We ran HSE06 on the (010) surface plane of In₅PAs₃Sb in Imm2, No. 44 (thickness t = 8.7 Å) and found that its computed min. direct gap is 1.257 eV.

We ran HSE06 on SrSnO2 in Pmmn and found that its computed energy band gap is 1.83 eV.

We ran SevenNet-l3i5 (machine-learned potential) on Ca₃LaInSnGe₄ in Pm, No. 6 and found that its formation enthalpy is -0.63 eV per atom.

When the (010) surface plane of Hg₂ZnSeTe₂ in Cm, No. 8 (thickness t = 6.6 Å) is calculated with HSE03, the computed min. direct gap is 1.599 eV.

When the neutral Ga vacancy (VGa) (site 2 of 5) in InGa₅Se₅S in Cm, No. 8 (36-atom simulation cell, with respect to the elemental phases) is calculated with rVV10, the energy of formation is 2.77 eV.

We ran r2SCAN on the (001) surface plane of YScGa in Pnma, No. 62 (thickness t = 8.2 Å) and found that its electronic density of states near the Fermi level (within about 0.2 eV) is 1.101 states/eV per atom.

We ran r2SCAN on a Hf-for-Ti substitution (HfTi) in L21 TiPd₂Al (sublattice concentration 1/8) and found that its electronic density of states near the Fermi level (within about 0.4 eV) is 0.671 states/eV per atom.

When the (010) surface plane of SrMgH₄ in Cmc2₁, No. 36 (thickness t = 6.6 Å) is calculated with HSE06+BSE, the binding energy of the lowest zero-momentum exciton is 1.456 eV and the lowest bright exciton energy is 3.000 eV.

When the (100) surface plane of CaMnSb₂ in P4/nmm, No. 129 (thickness t = 4.3 Å) is calculated with PBEsol (remark: not the ground state), the nearest-neighbor distance averaged over all atoms is 2.788 Å, the z_max − z_min of the slab's atomic positions is 3.800 Å and the shortest nearest-neighbor distance is 2.575 Å.

We ran HSE06 on the (100) surface plane of cadmium telluride in Pmmn, No. 59 (thickness t = 11.5 Å) and found that its electron affinity (EA) is 3.79 eV. In experiments on CdTe (F-43m), the electron affinity is 4.28 eV.

We ran r2SCAN+SOC on the (101) surface plane of Ta₅Rh₄Pd in P4/mmm, No. 123 (thickness t = 5.6 Å) (remark: doubtful: it includes the strain energy of another functional's geometry) and found that its surface energy γ is 2.73 J m-2.

When the (110) surface plane of Mg₅La₄Y in P4/mmm, No. 123 (thickness t = 11.0 Å) is calculated with HSE06 (remark: doubtful), the electronic density of states near the Fermi level (within about 0.2 eV) is 0.910 states/eV per atom.

When Ba₂Zn₂O₂SeTe in P3m1, No. 156 is calculated with SevenNet-l3i5 (machine-learned potential), the elastic constant C44 is 20.27 GPa, the Poisson's ratio (Voigt–Reuss–Hill average) is 0.300, the speed of sound (longitudinal, polycrystalline) is 3.682 km/s, the polycrystalline transverse sound velocity is 1.970 km/s and the Debye temperature from elastic wave velocities is 223.5 K.

We ran HSE06 on the (010) surface plane of SrAg₂GaSn in Imm2, No. 44 (thickness t = 9.0 Å) (remark: doubtful: it includes the strain energy of another functional's geometry) and found that its surface energy γ is 0.75 J m-2.

When the (010) surface plane of HfSiC₂ in Pmc2₁, No. 26 (thickness t = 6.2 Å) is calculated with evGW0@r2SCAN, the computed min. direct gap is 1.808 eV.

We ran HISS on CoNi₃Al₄ in Cmmm, No. 65 and found that its electronic density of states near the Fermi level (within about 0.4 eV) is 0.195 states/eV per atom, its degree of spin polarisation around EF is 4.51 % and its maximum local spin moment is 1.542 Bohr magnetons.